Simulation summary

InAlO3 (space group R3m) (+1.5% uniaxial strain along [11-20], other dimensions held) was studied in DD-PBE0, where its computed band gap equals 4.5 eV. Within r2SCAN, CFO3RbSr (space group P-6m2) (lattice fixed to that of KSrCO3F) is found to have a computed band gap of 4.9 eV. BeSb4Si2Zn (space group I-4) was studied in SCAN0, where its computed band gap equals 1.8 eV. Sn2CN4 (space group Aea2) was studied in LAK, where its computed band gap equals 2.3 eV. Within r2SCAN, Cu3Ge2SiY3 (space group P-62m) is found to have a computed band gap of 0.0 eV. BaCd2O2S2Sr (space group P3m1) was studied in LC-ωPBE, where its computed band gap equals 8.0 eV. lead dioxide (space group C2/m) (uniaxially strained by +1% along [010]) was studied in HSE06, where its computed band gap equals 0.8 eV. In experiments on unstrained PbO2 (β, P42/mnm), the optical gap is 1.7 eV. Within sX-LDA, Au2CuSi (space group P4/mmm) is found to have a computed band gap of 0.0 eV. Within HSE06+D3, silicon tetrachloride (space group I-43m) is found to have a computed band gap of 7.2 eV. magnesium orthovanadate (space group Cmce) (+0.5% equibiaxial strain in (001)) was studied in GAM, where its computed band gap equals 3.1 eV. Measurements on unstrained Mg3V2O8 (Cmce) find an optical gap of 3.85 eV (fundamental absorption boundary, optical absorption). Within HISS, beryllium selenide (space group P4/nmm) (uniaxially strained by -1% along [100]) is found to have a computed band gap of 3.9 eV. In the lab, unstrained BeSe (F-43m) shows a band gap of 4.2 eV. Within LDA+SOC, CsCl-type RuV is found to have a computed band gap of 0.0 eV. Measurements on it find a band gap of 0 eV (CsCl type, a metal, no gap). Pt3S8Zr (space group P-3m1) (lattice fixed to that of Hf3ZrS8) was studied in HSE06+D3(BJ), where its computed band gap equals 1.4 eV. Mg2Si2Y (space group P4/mmm) (+1.6% equibiaxial strain in (001)) was studied in HSEsol, where its computed band gap equals 0.0 eV. magnesium selenide (space group Pmmn) was studied in WC, where its computed band gap equals 2.7 eV. As measured, MgSe (zinc blende, F-43m) has a band gap of 4.05 eV (300 K). HZO (space group P-4m2) was studied in PBEsol, where its computed band gap equals 4.2 eV. Al2PSb (space group P3m1) (+3% biaxial (0001) strain at constant perpendicular cell length) was studied in SCAN0, where its computed band gap equals 1.6 eV. Li2S3ScSeY (space group Pm) was studied in HSE06, where its computed band gap equals 2.5 eV. magnesium oxide (uniaxially strained by +2% along [001]) was studied in LAK, where its computed band gap equals 5.8 eV. Measurements on unstrained MgO (Fm-3m) find a band gap of 7.7 eV (direct, optical). Ge3Si5Sn2 (space group R3m) (under 2 GPa pressure) was studied in HSE06 (remark: doubtful), where its computed band gap equals 0.3 eV. Au4Ti (space group I4/m) (uniaxially strained by -1.5% along [100]) was studied in LDA, where its computed band gap equals 0.0 eV. Within evGW0@PBEsol, SiP (space group R3m) is found to have a computed band gap of 0.8 eV. Measurements on SiP (Cmc21) find a band gap of 1.71 eV. B2PSb (space group R3m) (+1.5% equibiaxial strain in (0001)) was studied in HSEsol, where its computed band gap equals 1.0 eV. Mg3Pt2Rh (space group P4/mmm) was studied in MS-B86bl, where its computed band gap equals 0.0 eV.